Calculated properties

EuAg$_{5}$ in P6/mmm, hexagonal, +0.5% biaxial strain in the (0001) plane by PBE → volume per atom 21.9 A^3/atom; vs experiment: unstrained EuAg5 (P6/mmm): volume 21.17 Å³/atom (diffraction)
SnGe$_{2}$Te$_{3}$ in I4/mmm, tetragonal, at 6 GPa by PET-OMat-S (machine-learned potential) → volume per atom 26.0 A^3/atom
FePd in Pm$\bar{3}$m, cubic by MACE-MPA-0 (machine-learned potential) (remark: not the ground state) → volume per atom 14.4 A^3/atom
CaPbTi$_{2}$O$_{6}$ in P4mm, tetragonal by MACE-MPA-0 (machine-learned potential) → volume per atom 13.7 A^3/atom
CuAu-ordered GaAlN2 in P-4m2 by SevenNet-l3i5 (machine-learned potential) → volume per atom 11.2 A^3/atom
NaGeI$_{3}$ in Pm$\bar{3}$m, cubic by r²SCAN → volume per atom 39.9 A^3/atom
ordered GeSe$_{0.5}$Te$_{0.5}$ in Cm, monoclinic, -2% biaxial strain in the (010) plane by SevenNet-l3i5 (machine-learned potential) → volume per atom 25.3 A^3/atom
CoAl in P2$_{1}$3, cubic, +4.5% biaxial strain in the (111) plane by PBEsol → volume per atom 12.4 A^3/atom
chalcopyrite MgSiN2 in I-42d, +0.5% uniaxial strain along [001] by revPBE → volume per atom 11.1 A^3/atom
HfPt$_{2}$Se$_{6}$ in P$\bar{3}$m1, trigonal by PBE+D3(BJ) → volume per atom 21.5 A^3/atom
VNbC$_{2}$ in P$\bar{6}$m2, hexagonal, at 10 GPa by PET-OMat-S (machine-learned potential) → volume per atom 10.1 A^3/atom
Pb$_{2}$BiNbO$_{6}$ in P4/mmm, tetragonal by PBEsol → volume per atom 15.0 A^3/atom
ordered TlCl$_{0.5}$I$_{0.5}$ in Amm2, orthorhombic, -1.5% uniaxial strain along [100] by LDA → volume per atom 31.4 A^3/atom
TlGaTe$_{2}$ in R$\bar{3}$m, rhombohedral by PET-OMat-S (machine-learned potential) → volume per atom 30.4 A^3/atom; vs experiment: TlGaTe2 (I4/mcm): volume 30.48 Å³/atom (diffraction)
Zr$_{2}$Si$_{6}$C$_{5}$Ge$_{3}$ in P3m1, trigonal by PET-MAD-S 1.6 (machine-learned potential) → volume per atom 14.6 A^3/atom
Ti2Fe4SnC in P4/mmm by PBEsol → volume per atom 11.4 A^3/atom
Ba$_{2}$SrHf$_{3}$O$_{9}$ in P$\bar{3}$m1, trigonal by SevenNet-l3i5 (machine-learned potential) → volume per atom 14.6 A^3/atom
m-HfO$_{2}$, -1.5% biaxial strain in the (010) plane by PBE → volume per atom 11.6 A^3/atom; vs experiment: unstrained HfO2 (P21/c): volume 11.53 Å³/atom (diffraction)
rock salt CsCl by SCAN → volume per atom 42.0 A^3/atom; vs experiment: volume 43.24 Å³/atom (diffraction)
TiTaRu$_{2}$ in Fm$\bar{3}$m, cubic, at 12 GPa by PBE → volume per atom 14.6 A^3/atom
Ti$_{2}$Nb$_{3}$WN$_{6}$ in P3m1, trigonal by PBEsol → volume per atom 10.0 A^3/atom
Zn$_{2}$ScAl$_{3}$O$_{8}$ in R$\bar{3}$m, rhombohedral by SevenNet-0 (machine-learned potential) → volume per atom 10.3 A^3/atom
Fe2GaP in P21 by PBE → volume per atom 11.9 A^3/atom
ordered W$_{0.25}$Mo$_{0.75}$S$_{1.5}$Se$_{0.5}$ in Cm, monoclinic, at 4 GPa by r2SCAN+D3(BJ) → volume per atom 17.4 A^3/atom
hexagonal diamond Si in P63/mmc, +3.6% biaxial strain in the (0001) plane by SevenNet-0 (machine-learned potential) → volume per atom 21.5 A^3/atom; vs experiment: unstrained Si (Fd-3m): volume 20.02 Å³/atom (298 K, diffraction)
ordered CsO$_{3}$Br$_{0.5}$Cl$_{0.5}$ in Cm, monoclinic by PBEsol → volume per atom 19.5 A^3/atom
GeS$_{2}$ in I$\bar{4}$2d, tetragonal, +1% uniaxial strain along [110] by PBE → volume per atom 25.5 A^3/atom; vs experiment: unstrained GeS2 (I-42d): volume 22.88 Å³/atom (diffraction)
alpha-Fe by EAM (force field) → volume per atom 11.8 A^3/atom; vs experiment: volume 11.64 Å³/atom (10 K, diffraction)
B20 CoSi in P2$_{1}$3, cubic, +3.6% biaxial strain in the (001) plane by MACE-MPA-0 (machine-learned potential) → volume per atom 11.2 A^3/atom
Ga5AlP3As3 in Pmm2, +1% uniaxial strain along [001] by GFN1-xTB (tight binding) → volume per atom 22.9 A^3/atom
WSSe in R3m, rhombohedral by rev-vdW-DF2 → volume per atom 19.4 A^3/atom
ordered Cd$_{0.5}$Zn$_{0.5}$O in Cm, monoclinic, +0.5% uniaxial strain along [010] by PET-MAD-S 1.6 (machine-learned potential) → volume per atom 13.8 A^3/atom